DFT results

Crystal, Symmetry, Case, measured, Theory, Result
PbSnSTe, #59, -, -, PET-OMat-S (machine-learned potential), lowest zone-centre optic mode frequency (negative when imaginary) -42.20 cm-1
LiGa₂, #225, -, -, RPBE, formation energy per atom -0.02 eV per atom
rhombohedral BaTiO₃, #160, under biaxial strain of -1.5% in the (0001) plane, unstrained BaTiO3 (R3m): volume 12.84 Å³/atom (diffraction), PBE, mean atomic volume 13.2 Å3/atom
NbMoS₂Se₂, #187, -, -, PBE+D3(BJ), density of states N(E) averaged over approximately E_F ± 0.2 eV 0.497 states/eV per atom
Ca₆SiGeO₂, #44, +0.8% axial strain in the [100] direction, -, MACE-MPA-0 (machine-learned potential), energy relative to the unstrained structure 0.431 meV per atom; tension-positive uniaxial stress 0.792 GPa
ordered W₀.₇₅Mo₀.₂₅O₃, #99, -, -, PBEsol, lattice parameter a 5.321 angstrom; c-axis lattice parameter 7.877 angstrom; crystal density 6.252 g/cc; mean distance to the closest neighbouring atom 1.826 angstrom; minimum first-shell distance around Mo 1.734 angstrom; first-shell Mo bond distance (max.) 1.893 angstrom
Be₂NiZnAl₂, #6, pressure: 12 GPa, -, LDA, computed band gap E_g 0.00 eV
TeMoO6, Cmcm, -, -, PBE, crystal density 4.788 g/cc; mean distance to the closest neighbouring atom 1.901 angstrom; lattice parameter a 7.625 angstrom; b-axis lattice constant 10.78 angstrom; c-axis lattice parameter 5.393 angstrom; average of the 5 shortest interatomic distances from the Te site 1.909 angstrom
fluorite-type Al2Cu, Fm-3m, at 10 GPa, -, EAM (force field), lowest zone-centre optic mode frequency (negative when imaginary) 264.2 cm-1
NaLaHf₂O₆, #38, pressure: 6 GPa, -, PBE, first-shell Na bond distance (max.) 2.539 angstrom; ΔV/V -3.759 %
In₂Te₅, #87, -, -, PET-OMat-S+D3(BJ) (machine-learned potential), bulk modulus K 24 GPa
Ni2Sn, P63/mmc, -, -, PET-OMat-S (machine-learned potential), bulk modulus K 150 GPa
GaP, -, pressure: 3 GPa, GaP (F-43m) at ambient pressure: smallest direct gap 2.78 eV (E0 end point of the alloy series), PBE0@PBE, computed minimum direct energy gap 3.809 eV
TlO₄I, #216, -, -, PBEsol, computed minimum direct energy gap 2.632 eV
ordered Sn₀.₅Si₀.₅O₂, #65, under biaxial strain of -1.5% in the (001) plane, -, PW91, mean atomic volume 10.0 Å3/atom
TaWSe₃Te, #156, -, -, r2SCAN, density of states N(E) averaged over approximately E_F ± 0.2 eV 0.518 states/eV per atom